DFT results

RPBE gives hexagonal Pr-Ni compound PrNi5 (P6/mmm) a volume of 14.7 Å³/atom. Measurements on it find a volume of 14.12 Å³/atom (diffraction).